First-principles data

Ag$_3$Bi$_2$PSe$_6$ (P$\bar{3}$m1) was studied in DFT (PBE), where its volume per atom equals 24 Å³ per atom.

GaAlO3 (Pm-3m) was studied in DFT (PBEsol), where its volume per atom equals 10 Å³ per atom.

Within DFT (PBE), MgAl2CGe (P3m1) is found to have a volume per atom of 16 Å³ per atom.

Within DFT (PBEsol), ordered GaP$_{0.4}$As$_{0.6}$ (Imm2) (-2% uniaxial strain along [010]) is found to have a volume per atom of 21 Å³ per atom.

As measured, unstrained Cs (Im-3m) has a volume of 110.45 Å³/atom (5 K, diffraction). Cs (cesium) (Im$\bar{3}$m) (-1.5% biaxial strain in the (111) plane) was studied in SevenNet-l3i5 (machine-learned potential) (remark: doubtful: the result may have an error that comes from the set-up or the analysis), where its volume per atom equals 107 Å³ per atom.

ordered Cd$_{0.2}$Zn$_{0.8}$O (I$\bar{4}$m2) was studied in r2SCAN meta-GGA, where its volume per atom equals 13 Å³ per atom.

Experimentally, AlAs (F-43m) has a volume of 22.67 Å³/atom (diffraction). Within PET-OMAD-S (machine-learned potential), AlAs (aluminum arsenide) is found to have a volume per atom of 23 Å³ per atom.

Within MACE-MPA-0 (machine-learned potential), TiAlN (P31m) is found to have a volume per atom of 12 Å³ per atom.

Within r2SCAN meta-GGA, TiSiO$_4$ (titanium orthosilicate) (F$\bar{4}$3m) is found to have a volume per atom of 20 Å³ per atom.

Y2OTe2 (P-6m2) was studied in r2SCAN meta-GGA, where its volume per atom equals 28 Å³ per atom.

Within rigid-ion Morse (force field), GeSi2O6 (C2) (-2.4% biaxial strain in the (001) plane) is found to have a volume per atom of 13 Å³ per atom.

TiMoN$_2$ (P$\bar{6}$) (+2% uniaxial strain along [11-20]) was studied in DFT (PBE), where its volume per atom equals 11 Å³ per atom.

When Mg2Pb (Fm-3m) is measured, the volume is 26.62 Å³/atom (diffraction). antifluorite magnesium plumbide was studied in PBE+D3(BJ), where its volume per atom equals 26 Å³ per atom.

Within DFT-LDA, GeSc2Se2Te2 (R3m) is found to have a volume per atom of 26 Å³ per atom.

In the lab, SnSe2 (P-3m1) shows a volume of 25.73 Å³/atom (diffraction). CdI2-type tin diselenide was studied in PBE+D3(BJ), where its volume per atom equals 26 Å³ per atom.

Within DFT (PBE), Cd$_2$SnMgO$_4$ (P4mm) (at 7.5 GPa) is found to have a volume per atom of 13 Å³ per atom.

Rb$_2$CdHfSe$_4$ (P$\bar{6}$m2) was studied in PET-OMat-S (machine-learned potential), where its volume per atom equals 36 Å³ per atom.

TaW$_3$Mo$_2$N$_6$ (P3m1) (+0.8% biaxial strain in the (0001) plane) was studied in r2SCAN meta-GGA, where its volume per atom equals 10 Å³ per atom.

ZrAg5Sn2 (Pmm2) (+1% biaxial strain in the (100) plane) was studied in PET-OMAD-S (machine-learned potential) (remark: doubtful: it relaxed to a cell whose proportions differ from the given one's by over 8%), where its volume per atom equals 19 Å³ per atom.

Within DFT (PBE), Ti4VCN4 (R3m) is found to have a volume per atom of 10 Å³ per atom.

Within DFT (PBE), Cd$_2$WMoO$_8$ (P2) (+1.2% uniaxial strain along [001]) is found to have a volume per atom of 13 Å³ per atom.

Sr$_2$ZrO$_4$ (Pbam) (-1% biaxial strain in the (010) plane) was studied in MACE-MPA-0+D3(BJ) (machine-learned potential), where its volume per atom equals 15 Å³ per atom.

HfAu$_2$ (I4/mmm) was studied in SevenNet-l3i5 (machine-learned potential), where its volume per atom equals 19 Å³ per atom.

Experimentally, unstrained GaAs (F-43m) has a volume of 22.59 Å³/atom (diffraction). GaAs (gallium arsenide) (+2% biaxial strain in the (001) plane) was studied in GFN1-xTB (tight binding), where its volume per atom equals 25 Å³ per atom.